Simulation summary

We ran vdW-DF2 on BaMn2Sb2 [I4/mmm, No. 139] and found that its formation energy is -0.43 eV/atom. When kesterite CZGSe is calculated with BLYP, the volume is 24.1 Å³/atom. Experiment gives Cu2ZnGeSe4 (I-42m) a volume of 21.73 Å³/atom (diffraction). When Fe3Al2Si4 [Cmcm, No. 63] is calculated with rev-vdW-DF2, the lattice constant a is 3.641 Å, the lattice constant b is 12.187 Å and the lattice constant c is 10.054 Å. In experiments on it, a = 3.669, b = 12.385, c = 10.147 Å (293 K, diffraction, on the paper's own axes). When ICl [P21/c] is calculated with vdW-DF-cx, the lattice constant a is 11.862 Å, the lattice constant b is 4.263 Å, the lattice constant c is 11.747 Å and the cell angle β is 116.26 degrees. When manganese niobate (MnNb2O6) [Pbcn, No. 60] is calculated with r²SCAN+U, with HSE06's ε∞, the static dielectric constant is 22.7. Experiment gives it a static permittivity of 20.9 (ceramic, at 6.8 GHz). We ran PBE+D3 on KSb5S8 [Pc, No. 7] and found that its lattice constant a is 8.107 Å, its lattice constant b is 19.271 Å, its lattice constant c is 11.826 Å and its cell angle β is 131.14 degrees. When LiYbW2O8 [P2/c, No. 13] is calculated with BLYP, the formation energy is -2.56 eV/atom. When spinel cadmium ferrite is calculated with DFT (PBE), the volume is 12.1 Å³/atom. When CaCu5-type lanthanum pentanickel is calculated with DFT (PBEsol), the spin moment of Ni is 0.33 μB. We ran DFT (PBEsol) on ZrPt [Cmcm] and found that its formation energy is -1.10 eV/atom. Experiment gives it a formation enthalpy of -190 kJ/mol. We ran r2SCAN meta-GGA on face-centered cubic iridium and found that its bulk modulus is 381 GPa. As measured, Ir (Fm-3m) has a bulk modulus of 360 GPa (fcc, 300 K, synchrotron powder XRD in diamond-anvil cell). We ran HSE06+D3 on Ta2AlC MAX phase [P63/mmc] and found that its bulk modulus is 226 GPa. Experimentally, it has a bulk modulus of 251 GPa (by compression in a diamond-anvil cell). We ran RPBE on NH6AsO4 [I-42d] and found that its electronic permittivity is 2.43. When monoclinic molybdenum dioxide [P2_1/c, No. 14] is calculated with r²SCAN+U, the net magnetic moment is 0.67 μB/atom. When calcite calcium carbonate [R-3c, No. 167] is calculated with optB88-vdW, the bulk modulus is 82 GPa. As measured, it has a bulk modulus of 76.8 GPa (calcite, isotropic polycrystalline average). We ran MS2 on delta-MoN [P63mc] and found that its isotropic shear modulus is 225 GPa, its isotropic Young's modulus is 559 GPa, its isotropic Poisson's ratio is 0.241, its elastic constant C11 is 570 GPa, its elastic constant C12 is 204 GPa and its elastic constant C13 is 238 GPa. In the lab, it shows a shear modulus of 190 GPa (ultrasonic sound velocities). We ran revTPSS on bismuth selenoiodide (BiSeI) [Pnma, No. 62] and found that its formation energy is -0.46 eV/atom. In experiments on BiSeI (Pnma), the formation enthalpy is -102.4 kJ/mol (powder, 298 K, EMF with an ionic-liquid electrolyte). We ran revTPSS on ZnB12O14(OH)10 [P21/c] and found that its volume is 9.2 Å³/atom. Measurements on ZnB12O14(OH)10 (P21/c) find a volume of 8.94 Å³/atom (296 K, diffraction). We ran BLYP on monoclinic KLuW (remark: without LO-TO splitting) and found that its highest zone-center phonon frequency is 891 cm-1. We ran B3LYP on TlTaS3 [Pnma] and found that its lattice constant a is 9.759 Å, its lattice constant b is 3.583 Å and its lattice constant c is 15.024 Å. In experiments on TlTaS3 (Pnma), a = 9.228, b = 3.503, c = 14.209 Å (diffraction, on the paper's own axes). We ran r2SCAN meta-GGA on calcium tantalum oxynitride (CaTaO2N) [Pmc2_1, No. 26] and found that its lattice constant a is 7.787 Å, its lattice constant b is 5.560 Å and its lattice constant c is 5.669 Å. When tungsten tetrachloride (WCl4) [C2/m, No. 12] is calculated with r²SCAN+D4, the net magnetic moment is 0.00 μB/atom. We ran LAK on monoclinic silver orthovanadate and found that its lattice constant a is 10.752 Å, its lattice constant b is 5.007 Å, its lattice constant c is 10.377 Å and its cell angle β is 117.11 degrees. As measured, it has a = 10.188, b = 4.975, c = 10.201 Å (single crystal, 153 K, single-crystal X-ray diffraction, on the paper's own axes). We ran RPBE on BaTe4O9 [C2/c, No. 15] and found that its formation energy is -1.21 eV/atom. We ran r²SCAN+D3 on cattierite (cobalt disulfide) and found that its isotropic shear modulus is 72.1 GPa, its isotropic Young's modulus is 181 GPa, its isotropic Poisson's ratio is 0.255, its elastic constant C11 is 204 GPa, its elastic constant C12 is 82.4 GPa and its elastic constant C13 is 82.4 GPa. When cubic magnesium germanide is calculated with r²SCAN+rVV10, the volume is 21.4 Å³/atom. When L12 Zr3Al is calculated with B3LYP, the formation energy is -0.29 eV/atom. When Ba2V4Te3O18 [C2/c] is calculated with DFT (PBEsol), the lattice constant a is 20.011 Å, the lattice constant b is 5.579 Å, the lattice constant c is 14.647 Å and the cell angle β is 99.16 degrees. We ran r²SCAN+D3 on Rb3Nb2AsSe11 [Cc, No. 9] and found that its formation energy is -0.87 eV/atom. When aluminum nitride (AlN) [F-43m, No. 216] is calculated with r2SCAN meta-GGA, the computed least direct gap is 4.84 eV. As measured, AlN (F-43m) has a smallest direct gap of 5.93 eV (film, spectroscopic ellipsometry). When cubic double perovskite barium magnesium tungstate is calculated with optB88-vdW, the formation energy is -3.07 eV/atom. When CsYCdSe3 [Cmcm, No. 63] is calculated with DFT (PBE), the volume is 32.9 Å³/atom. Experimentally, it has a volume of 30.91 Å³/atom (153 K, diffraction).